{"formula": "orthorhombic ScSI", "sg": "Pmmn, no. 59", "xc": "LAK", "energy of formation [eV per atom]": -1.82}
{"formula": "clinopyroxene CrLiGe2O6", "sg": "P2_1/c, no. 14", "xc": "r²SCAN+D4", "elastic constant C33 [GPa]": 179, "elastic constant C44 [GPa]": 63.4, "elastic constant C66 [GPa]": 72.4}
{"formula": "iridarsenite (IrAs2)", "sg": "P21/c", "case": "on the r2SCAN structure", "xc": "mBJ", "theoretical band gap [eV]": 0.92, "measured": "optical gap 1.0 eV (298 K, approximate)"}
{"formula": "orthorhombic Nb2K4S11", "sg": "Pca2_1, no. 29", "xc": "PBE+D3", "theoretical least direct gap [eV]": 1.38}
{"formula": "Fe2BP3O12", "sg": "P63/m", "xc": "HSE06+D3", "theoretical band gap [eV]": 4.18}
{"formula": "tetragonal Be12Ti", "xc": "optB88-vdW", "volume [Å³ per atom]": 8.5}
{"formula": "Ti2GeC MAX phase", "sg": "P63/mmc", "xc": "r²SCAN0", "lattice constant a [Å]": 3.049, "lattice constant c [Å]": 12.924, "measured": "a = 3.079 Å (powder)"}
{"formula": "rock salt RbI", "xc": "RPBE", "volume [Å³ per atom]": 58.2, "measured": "volume 49.47 Å³/atom (diffraction)"}
{"formula": "scheelite-type NaIO4", "sg": "I4_1/a, no. 88", "xc": "PBE", "energy of formation [eV per atom]": -0.60, "measured": "formation enthalpy -429.3 kJ/mol, or -0.7416 eV/atom (298.15 K)"}
{"formula": "sodalite-type WAl6Ca4O16", "sg": "I-43m, no. 217", "xc": "r²SCANh", "theoretical least direct gap [eV]": 5.31}
{"formula": "B3 BeTe", "xc": "vdW-DF3-opt2", "bulk modulus [GPa]": 59, "measured": "bulk modulus 66.8 GPa"}
{"formula": "L12 Pd3Y", "xc": "SCAN", "energy of formation [eV per atom]": -0.90, "measured": "formation enthalpy -316 kJ/mol (direct synthesis calorimetry)"}
{"formula": "cubic Cd4As2Br3", "sg": "Pa-3, no. 205", "xc": "MS2", "lattice constant a [Å]": 12.689, "measured": "a = 12.625 Å (150 K, diffraction)"}
{"formula": "alpha-GaF3", "xc": "vdW-DF3-opt2", "volume [Å³ per atom]": 11.5, "measured": "volume 11.77 Å³/atom (293 K, diffraction)"}
{"formula": "cubic NdB6", "sg": "Pm-3m, no. 221", "xc": "r²SCAN+D3", "volume [Å³ per atom]": 9.9, "measured": "volume 10.05 Å³/atom (diffraction)"}
{"formula": "rock salt HfC", "xc": "revTPSS", "isotropic shear modulus [GPa]": 191, "isotropic Young's modulus [GPa]": 455, "isotropic Poisson's ratio": 0.195, "elastic constant C11 [GPa]": 545, "elastic constant C12 [GPa]": 100, "elastic constant C13 [GPa]": 100, "measured": "shear modulus 179 GPa (ceramic, 298 K, self-bonded sintered compact), Young's modulus 424.4 GPa (ceramic, 298 K, sample density 11.94 g/cm3), Poisson's ratio 0.166 (ceramic), C11 500 GPa (B1 NaCl, 298 K), C12 114 GPa (B1 NaCl, 298 K)"}
{"formula": "B1 LaSb", "xc": "HSE06", "volume [Å³ per atom]": 34.9, "measured": "volume 34.35 Å³/atom (diffraction)"}
{"formula": "lacunar spinel Mo4GaS8", "sg": "F-43m, no. 216", "xc": "vdW-DF-cx", "energy of formation [eV per atom]": -0.87}
{"formula": "γ-CuCl", "xc": "AM05", "TO phonon at Γ [cm⁻¹]": 154, "measured": "zone-centre TO phonon 181 cm⁻¹ (single crystal)"}
{"formula": "WB4", "sg": "P63/mmc", "xc": "revTPSS", "volume [Å³ per atom]": 8.2}
{"formula": "trigonal HfCs2F6", "sg": "P-3m1, no. 164", "xc": "PBEsol, harmonic, on the crystal relaxed again in that", "highest phonon at Γ with LO-TO splitting [cm⁻¹]": 572}
{"formula": "monoclinic NaB3O5", "sg": "P2_1/c, no. 14", "xc": "PBEsol", "theoretical least direct gap [eV]": 5.31}
{"formula": "neodymium orthoferrite (FeNdO3)", "xc": "r²SCAN+rVV10", "remark": "in its own antiferromagnetic order; 4f moments left out", "net moment [μB per atom]": 0.00}
{"formula": "cubic RbBH4", "sg": "F-43m, no. 216", "xc": "vdW-DF2", "energy of formation [eV per atom]": -0.49, "measured": "RbBH4 (Fm-3m): formation enthalpy -59 kcal/mol"}
{"formula": "chalcopyrite AlCuTe2", "xc": "PBE0", "volume [Å³ per atom]": 27.6}
{"formula": "orthorhombic Bi2I4O13", "sg": "P2_12_12_1, no. 19", "xc": "rev-vdW-DF2", "volume [Å³ per atom]": 15.7, "measured": "volume 15.62 Å³/atom (163 K, diffraction)"}
{"formula": "triclinic Cs2In2Te6O16", "sg": "P-1, no. 2", "xc": "r²SCAN+D4", "theoretical band gap [eV]": 3.55}
{"formula": "hexagonal Re2C", "sg": "P6_3/mmc, no. 194", "xc": "r²SCAN+rVV10", "energy of formation [eV per atom]": -0.10}
{"formula": "cubic Be2C", "sg": "Fm-3m, no. 225", "xc": "OFR2", "isotropic shear modulus [GPa]": 222, "isotropic Young's modulus [GPa]": 485, "isotropic Poisson's ratio": 0.0921, "elastic constant C11 [GPa]": 562, "elastic constant C12 [GPa]": 15.8, "elastic constant C13 [GPa]": 15.8, "measured": "Young's modulus 343 GPa (cubic, 293 K), Poisson's ratio 0.1 (ceramic, 298 K, hot pressed, 92% dense, 90-96% pure)"}
{"formula": "monoclinic Pb2KCl5", "sg": "P2_1/c, no. 14", "case": "r2SCAN+rVV10 optimized structure", "xc": "r²SCAN0", "remark": "it relaxed far from the starting structure", "theoretical least direct gap [eV]": 5.72, "measured": "band gap 4.79 eV (monoclinic)"}
{"formula": "orthorhombic FeSe2", "xc": "PBE0", "spin moment of Fe [μB]": 0.00}
{"formula": "α-CuSCN", "xc": "PBEsol", "energy of formation [eV per atom]": 0.18}